PBE gives hexagonal LaCo4B (space group P6/mmm, No. 191) a cell length a of 5.137 Å and a unit-cell edge length c of 6.815 Å. When LaCo4B (P6/mmm) is measured, a = 5.185 Å (CeCo4B type, 298 K).
optB88-vdW predicts that monoclinic In6PAs2Sb3 (space group Cm, No. 8) has a N(E) within ~0.4 eV of E_F of 0.432 states/eV per atom.
r²SCAN gives cubic perovskite PTO (remark: doubtful) an electron effective mass of 0.72 m₀.
PBE gives RuCoNi2Si8 (space group Cm) a cell volume per atom of 13.6 A^3/atom.
CHGNet 0.3.0+D3(BJ) (machine-learned potential) predicts that Ta2O5 (space group Pmmn) has a cell volume per atom of 14.0 A^3/atom. When Ta2O5 (Pmmm) is measured, the volume is 12.73 Å³/atom (diffraction).
PET-OMAD-S (machine-learned potential) gives trigonal Cu2AuIn2 (space group P3m1, No. 156) (biaxial ε_∥ = -2%, (10-10) plane) a strain energy per atom of 6.330 meV atom⁻¹ and an average in-plane normal stress (+ tensile, − compressive) of -2.893 GPa.
SevenNet-0 (machine-learned potential) predicts that NbFe6Pb6 (space group P6/mmm) has an E_f of 0.41 eV per atom.
MACE-MPA-0 (machine-learned potential) predicts that cubic CaC6 (space group Pm-3m, No. 221) has a cell volume per atom of 7.2 A^3/atom.
MACE-MPA-0 (machine-learned potential) predicts that Nb3Cr2N5 (space group C2/m) (+3.6% biaxial strain in the (100) plane) has a cell volume per atom of 10.7 A^3/atom.
PBEsol gives tetragonal SrAl4 (space group I4/mmm, No. 139) (biaxial ε_∥ = +0.8%, (100) plane) (remark: without LO-TO splitting) an ω_max(Γ) of 363 1/cm.
PET-MAD-S 1.6 (machine-learned potential) gives tetragonal La2SbF2Cl (space group P4mm, No. 99) (remark: without LO-TO splitting) an ω_max(Γ) of 285 1/cm.
PBE+D3(BJ) gives tetragonal calcium hydride (space group P42/mnm, No. 136) (remark: doubtful: it includes the strain energy of another functional's geometry) a ΔE (vs. Pnma phase) of 159.8 meV atom⁻¹.
LAK gives SnGeSi6 (space group Amm2) (-1.6% uniaxial strain along [010]) a calculated E_g (direct) of 0.941 eV.
PBEsol predicts that tetragonal CeLaFe2Si2 (space group P4mm, No. 99) has a cell volume per atom of 18.4 A^3/atom.
PBE gives Sc3InAlN5 (space group C2/c) an electron effective mass of 0.65 m₀.
HSEsol gives a two-dimensional crystal of GeCrTe3 a magnetic moment of 0.60 μB per atom.